Simulation summary

Compound & Symmetry & Case & Theory & Remark & V/N [Å3/atom] & measured \\
\hline
Mn5Fe & Cm & biaxially strained by -1.6% in the (100) plane & PET-OMat-S (machine-learned potential) & - & 10.4 & - \\
ordered SnS0.2SeTe0.8 & P3m1 & biaxially strained by +2% in the (0001) plane & r²SCAN+D3(BJ) & - & 28.8 & - \\
rhombohedral Se & R-3 & - & r²SCAN+D3(BJ) & - & 27.3 & volume = 27.51 Å³/atom (diffraction) \\
rhombohedral LaFeO3 & - & uniaxially strained by -2% along [11-20] & PBEsol & doubtful & 11.1 & unstrained LaFeO3 (Pnma): volume = 12.11 Å³/atom (diffraction) \\
B19 VPt & Pmma & +2.4% uniaxial strain along [100] & TM & - & 14.1 & unstrained VPt (P4/mmm): volume = 14.08 Å³/atom (diffraction) \\
Ga4NAsSb2 & P3m1 & - & r2SCAN & - & 22.8 & - \\
MoIr3Pt4 & I4/mmm & - & PBEsol & - & 14.6 & - \\
VMnCoNi & Pmmm & - & r2SCAN & doubtful: it relaxed to a cell whose proportions differ from the given one's by over 8% & 11.9 & - \\
Ba2OsBiO6 & R-3 & - & r2SCAN & - & 15.5 & - \\
TiCo2Sn & P4/mmm & - & r2SCAN & - & 14.3 & TiCo2Sn (Fm-3m): volume = 13.91 Å³/atom (diffraction) \\
Au8In2SnPbSb4 & Cmmm & - & LDA & - & 22.3 & - \\
Ba2IrO4 & I4/mmm & biaxially strained by -1% in the (001) plane & rev-vdW-DF2 & - & 15.5 & - \\
MgCeNi2P2 & P-3m1 & - & OFR2 & - & 15.3 & - \\
ScNiNO & Pmmm & - & PBEsol & - & 10.0 & - \\
SnSiO3 & Cmcm & - & vdW-DF & doubtful: it relaxed to a cell whose proportions differ from the given one's by over 8% & 12.1 & - \\
Co3Pt4Cu5 & P3m1 & uniaxially strained by +1.5% along [11-20] & PET-OMat-S (machine-learned potential) & - & 13.3 & - \\
spinel ZnGa2O4 & - & - & HSE06 & - & 10.4 & - \\
ordered Mg0.5Cd0.5S0.75Se0.25 & C2 & - & PBEsol & - & 24.5 & - \\
Hf5Ga6 & Cmmm & - & PET-MAD-S 1.6 (machine-learned potential) & - & 18.1 & - \\
ordered SnMgSe0.5Te1.5 & R-3m & - & r2SCAN & - & 28.0 & - \\
FrRb2TaTe4 & I-42m & I-42m configuration & HSE06 & - & 47.0 & - \\
C38H22 & P21/c & under 2 GPa pressure & r²SCAN+D4 & - & 9.1 & C38H22 (P21/c) at ambient pressure: volume = 10.64 Å³/atom (173 K, diffraction) \\
SiSe & F-43m & - & vdW-DF & - & 32.0 & - \\
ZrS2O6 & P-3m1 & - & SevenNet-l3i5+D3(BJ) (machine-learned potential) & - & 15.7 & - \\
In5AlP3Sb3 & P3m1 & - & AM05 & - & 29.1 & - \\
ZrPt2Sn & P42/mmc & - & r2SCAN & - & 18.9 & - \\
ZnSnP14 & Pnma & uniaxially strained by -3% along [010] & PET-MAD-S 1.6 (machine-learned potential) & - & 21.0 & - \\
MoWCoNi2Si4 & P1 & - & PBEsol & - & 13.8 & - \\
cubic perovskite CaVO3 & - & - & PBEsol & doubtful & 10.6 & - \\
Mn6BSi2 & P-62m & opposite spins on successive (0001) layers & SCAN & - & 11.1 & - \\
Ru6AlSi & P4/mmm & - & PBEsol & - & 13.4 & - \\
Ge4Sn2S3Te3 & P3m1 & - & PBEsol & - & 24.0 & - \\